First-principles data

| Formula | Space group | System | Functional | Result | measured |
|---|---|---|---|---|---|
| monoclinic TaLaN<sub>2</sub>O | P2<sub>1</sub>/m, #11 | (010) face, 3.9 Å thick | hybrid DFT (HSE06) | computed band gap E<sub>g</sub> 3.5 eV | bulk TaLaN2O (monoclinic perovskite, C2/m): band gap 1.95 eV (powder, UV-vis diffuse reflectance) |
| orthorhombic Al<sub>10</sub>Pt<sub>4</sub>NbTa | Cmmm, #65 | - | DFT (r2SCAN) | average distance from Ta to its 12 nearest neighbors 2.853 angstrom | - |